Calculated properties

In the lab, unstrained CdF2 (Fm-3m) shows a smallest direct gap of 8.4 eV. Calculations on fluorite CdF2 (space group Fm-3m) (on the lattice of CaF2) with r2SCAN0 yield a theoretical minimum direct energy gap of 6.906 eV.
Calculations on rhombohedral CuAl<sub>6</sub> (space group R-3) with PBEsol yield a room-temperature resistivity of 6 μΩ cm.
Experiment gives unstrained Li (Im-3m) a volume of 21.63 Å³/atom (293 K, diffraction). Calculations on body-centered cubic elemental lithium (-2.25% biaxial strain in the (111) plane) with PBEsol yield an atomic volume of 20 Å^3/atom.
As measured, unstrained BP (zincblende, F-43m) has an electron mass of 0.67 m_e (300 K). Calculations on c-boron monophosphide (+0.75% biaxial strain in the (110) plane) with PBEsol (remark: doubtful) yield a conduction-band effective mass of 0.31 m₀.
Experimentally, Mg0.5Zn0.5O (alloy) has a band gap of 4.5 eV (film). Calculations on MgZnO2 (space group P3m1) (-0.75% biaxial strain in the (0001) plane) with PBE yield a theoretical VBM–CBM gap of 1.8 eV.
In the lab, CsCaBr3 (Pm-3m) shows a = 5.69 Å. In the lab, CsCaBr3 (Pm-3m) shows a density of 3.72 g/cm³ (Eu2+-doped). Calculations on cubic perovskite cesium calcium tribromide (space group Pm-3m) with PBEsol yield a volumetric mass density of 3.826 g/cm³, a mean nearest-neighbour distance of 3.052 Å, an a of 5.637 Å and an average of the 2 shortest interatomic distances from the Br site of 2.818 Å.
When La2O3 (P-3m1) is measured, the band gap is 6.0 eV (indirect, approximate). Calculations on hexagonal La2O3 (space group P-3m1) with HSE06 yield a theoretical VBM–CBM gap of 5.4 eV.
Calculations on tetragonal NbMo<sub>2</sub>Pt (space group P4<sub>2</sub>/mmc) with r2SCAN+SOC yield a DOS within ~0.2 eV of E<sub>F</sub> of 1.148 states/eV per atom.
Experimentally, YTaO4 (P2/c) has a band gap of 5.1 eV (powder, absorption edge and luminescence excitation). Calculations on M'-yttrium orthotantalate (space group P2/c) with PBEsol yield a theoretical VBM–CBM gap of 4.0 eV.
Experiment gives ZnTe (P63mc) a band gap of 2.3 eV (nanostructure, micro-photoluminescence of single nanowires at room temperature). With HSE06@PBE, we obtain for wurtzite zinc telluride (space group P6<sub>3</sub>mc) (at 3 GPa) a theoretical minimum direct energy gap of 2.462 eV.
As measured, unstrained ZnS (sphalerite, F-43m) has a density of 4.1 g/cm³. With PBEsol, we obtain for zinc-blende ZnS (space group F-43m) (-1% biaxial strain in the (001) plane) a volumetric mass density of 4.240 g/cm³, a mean nearest-neighbour distance of 2.314 Å, a shortest Zn–neighbor distance in the first coordination shell of 2.314 Å, a longest Zn–neighbour distance in the first coordination sphere of 2.314 Å and a strain component in the direction normal to (001) of 1.201 %.
With LDA, we obtain for tetragonal CuIr (space group P4/mmm) an atomic volume of 13 Å^3/atom.
With PBE, we obtain for Hf2WCN2 (space group P3m1) a formation energy per atom of -0.8 eV/atom.
Calculations on hexagonal YHg<sub>2</sub> (space group P6/mmm) (on the lattice of LaHg2) with r2SCAN yield a DOS within ~0.2 eV of E<sub>F</sub> of 0.677 states/eV per atom and a Fermi velocity averaged over the Fermi surface of 5.669 10⁵ m/s.
Experimentally, TlBiTe2 (rhombohedral, R-3m) has a density of 8.06 g/cm³ (experimental density). Calculations on monoclinic TlBiTe<sub>2</sub> (thallium bismuth ditelluride) (space group C2/m) with PBEsol yield an a of 7.796 Å, a cell length b of 4.501 Å, a unit-cell edge length c of 8.125 Å, a volumetric mass density of 8.221 g/cm³, a mean nearest-neighbour distance of 3.188 Å and an average distance between Te and its 6 nearest neighbours of 3.236 Å.
Experiment gives BeO (P63mc) a highest zone-centre phonon of 1097 cm⁻¹ (bromellite, Raman). With PBE, we obtain for wurtzite BeO (space group P63mc) (remark: without LO-TO splitting) a top zone-centre optical mode of 859 cm^-1.
Calculations on Tl3TaO4 (space group I-43m) with r2SCAN yield an atomic volume of 20 Å^3/atom.
With WC, we obtain for alpha-ditantalum carbide (space group P-3m1) (-3.6% biaxial strain in the (0001) plane) (remark: doubtful) a Fermi velocity averaged over the Fermi surface of 3.895 10⁵ m/s.
Calculations on LiF (space group Fm-3m) (+1% biaxial strain in the (111) plane, other dimensions held) with SCAN (remark: doubtful) yield a m<sub>h</sub>* (harmonic average over directions) of 2.348 m₀.
Calculations on cubic Mo<sub>3</sub>Al (space group Pm-3m) with LDA yield a DOS within ~0.2 eV of E<sub>F</sub> of 0.796 states/eV per atom and a Fermi velocity averaged over the Fermi surface of 4.432 10⁵ m/s.
With PBEsol, we obtain for monoclinic YScTa<sub>2</sub>O<sub>8</sub> (space group P2) a formation energy per atom of -3.3 eV/atom.
When TaV2 (Fd-3m) is measured, the band gap is 0 eV (C-15, a metal, no gap). With r2SCAN, we obtain for C15 TaV<sub>2</sub> a theoretical VBM–CBM gap of 0.0 eV.
Calculations on L10 PdAu (space group P4/mmm) with PBEsol yield a Voigt–Reuss–Hill shear modulus of 52.04 GPa, a Hill-averaged Young's modulus of 143.2 GPa, a highest Γ-point phonon frequency of the simulation cell of 196.3 cm^-1, an enthalpy of mixing ΔH<sub>mix</sub> with respect to pure Fm-3m palladium and Fm-3m gold of -77.24 meV per atom, a Poisson's ratio (Voigt–Reuss–Hill average) of 0.376 and a speed of sound (longitudinal, polycrystalline) of 4.044 km/s.
With PBEsol, we obtain for CdPbO3 (space group R-3c) (remark: doubtful: the cell is unstable against strain in DFT) a C<sub>11</sub> of 154.7 GPa, a C<sub>12</sub> of 169.0 GPa, a C<sub>13</sub> of 67.16 GPa, a C<sub>33</sub> of 89.95 GPa and a C<sub>44</sub> of 14.58 GPa.